Computed values

According to GGA-PBEsol, a (101) slab of argutite (GeO₂) (d_slab = 7.3 Å) has a conduction band minimum below the vacuum level of 5.07 eV.
According to BLYP+D3, a (112̄0) slab of AlGaSb₂ in P3m1, no. 156 (d_slab = 4.4 Å) has a conduction band minimum below the vacuum level of 3.26 eV.
According to GGA-PBE, a (110) slab of Au₂Cs₂Br₃Cl₃ in Fmm2, no. 42 (d_slab = 4.0 Å) (remark: doubtful: the k-mesh, or the interpolation on it, may be too coarse) has a conduction band minimum below the vacuum level of 4.93 eV.
According to GGA-PBEsol, the (11-20) surface of NbVN2 in P3m1 (6.1 Å film) has a conduction band minimum below the vacuum level of 4.22 eV.
According to vdW-DF, a (010) slab of Ta₂O₅ in Cmmm, no. 65 (d_slab = 6.5 Å) has a conduction band minimum below the vacuum level of 3.64 eV. Measurements on Ta2O5 (phase not stated) find an electron affinity of 3.3 eV.
At the r²SCAN level, a (112̄0) slab of Al₂Ga₂InSb₅ in R3m, no. 160 (d_slab = 8.8 Å) shows a conduction band minimum below the vacuum level of 3.93 eV.
At the GGA-PBEsol level, a (001) slab of LiF (d_slab = 16.0 Å) shows a conduction band minimum below the vacuum level of 0.72 eV. Experiment gives LiF (Fm-3m) an electron affinity of 1 eV (nanostructure, 15 nm nanocrystalline film on Si(001), not epitaxial, (e).
According to r²SCAN, a (010) slab of TaLaO₄ in C2/c, no. 15 (d_slab = 5.7 Å) has a conduction band minimum below the vacuum level of 2.46 eV.
According to GGA-PBEsol, the (11-20) surface of GeSb2Se4 in R-3m (7.7 Å film) has a conduction band minimum below the vacuum level of 4.23 eV.
According to WC, a (010) slab of ScYO₃ in P2₁/m, no. 11 (d_slab = 5.6 Å) has a conduction band minimum below the vacuum level of 0.80 eV.
According to GGA-PBEsol, a (100) slab of AlGa₂P₃ in I4̄m2, no. 119 (d_slab = 7.7 Å) has a conduction band minimum below the vacuum level of 4.33 eV.
According to HSE06@PBE, a (112̄0) slab of Li₄NCl in R3̄m, no. 166 (d_slab = 7.2 Å) has a conduction band minimum below the vacuum level of 1.81 eV.
According to HSE, a (112̄0) slab of HgCdTe₂ in R3m, no. 160 (d_slab = 4.6 Å) has a conduction band minimum below the vacuum level of 3.29 eV.
At the HSE06@PBE level, a (112̄0) slab of GaInN₂ in P3m1, no. 156 (d_slab = 8.4 Å) shows a conduction band minimum below the vacuum level of 4.45 eV.
According to HSE03, a 2D slab of Ge₂AsP has a conduction band minimum below the vacuum level of 3.75 eV.
At the PBE+D3(BJ) level, a 2D slab of WSSe in C2/m, no. 12 (1 layer thick) shows a conduction band minimum below the vacuum level of 3.62 eV.
According to LDA, a (001) slab of TiHfO₄ in P2₁, no. 4 (d_slab = 10.1 Å) has a conduction band minimum below the vacuum level of 2.28 eV.
At the GGA-PBEsol level, a (001) slab of WPbS₄ in I4₁/a, no. 88 (d_slab = 3.9 Å) shows a conduction band minimum below the vacuum level of 4.89 eV.
According to LDA, a (0001) slab of Al₂O₃ in P3₁21, no. 152 (d_slab = 8.3 Å) has a conduction band minimum below the vacuum level of 3.86 eV. Experiment gives Al2O3 (amorphous) an electron affinity of 3 eV.
At the LDA level, a 2D slab of hexagonal GaS (2-layer slab) shows a conduction band minimum below the vacuum level of 4.19 eV.
At the HSE06@PBE level, a (010) slab of SnGe₂SeTe₂ in Cm, no. 8 (d_slab = 4.2 Å) shows a conduction band minimum below the vacuum level of 3.67 eV.
At the vdW-DF level, a (100) slab of TiZrSr₂O₆ in I4/m, no. 87 (d_slab = 11.2 Å) shows a conduction band minimum below the vacuum level of 2.91 eV.
At the GGA-PBE level, the (001) surface of Na4OBr2 in I4/mmm (21.8 Å film) shows a conduction band minimum below the vacuum level of 1.85 eV.
At the LDA level, a 2D slab of 4H-SnS₂ in P6₃mc, no. 186 (1 layer thick) shows a conduction band minimum below the vacuum level of 5.49 eV. Measurements on SnS2 (P-3m1) find an electron affinity of 4.16 eV (single crystal, 300 K, slight surface contamination, possible band bending, XPS and IPES).
According to GGA-PBEsol, a (112̄0) slab of CuPt-ordered GaInP₂ (d_slab = 6.1 Å) has a conduction band minimum below the vacuum level of 4.79 eV.
According to LDA, a (112̄0) slab of w-BN in P6₃mc, no. 186 (d_slab = 7.7 Å) has a conduction band minimum below the vacuum level of 3.10 eV. In the lab, BN (cubic, F-43m) shows an electron affinity of -0.3 eV.
At the PBE0@PBE level, a (001) slab of rock-salt PbSe (d_slab = 9.3 Å) shows a conduction band minimum below the vacuum level of 3.31 eV. Measurements on PbSe (Fm-3m) find an electron affinity of 4.2 eV.
At the r²SCAN level, a (110) slab of zinc-blende CdSe (d_slab = 8.7 Å) shows a conduction band minimum below the vacuum level of 4.22 eV. Experiment gives CdSe (hexagonal, P63mc) an electron affinity of 4.95 eV.
At the r²SCAN level, the (110) surface of AlN in F-43m (10.8 Å film) shows a conduction band minimum below the vacuum level of 2.63 eV. Experimentally, AlN (phase not stated) has an electron affinity of 1.9 eV (clean surface, approximate).
According to PBE+D3(BJ), a 2D slab of In₂O₂ClBr in Pmm2, no. 25 (1 layer thick) (remark: doubtful) has a conduction band minimum below the vacuum level of 5.03 eV.
At the PBE0@PBE level, a 2D slab of GaInSe₂ in R3m, no. 160 (2-layer slab) (remark: doubtful) shows a conduction band minimum below the vacuum level of 3.83 eV.
At the HSE06@PBE level, the (11-20) surface of rhombohedral GeSe in R3m (9.8 Å film) shows a conduction band minimum below the vacuum level of 4.02 eV. Experiment gives GeSe (Pnma) an electron affinity of 4.27 eV (ionisation energy less the band gap).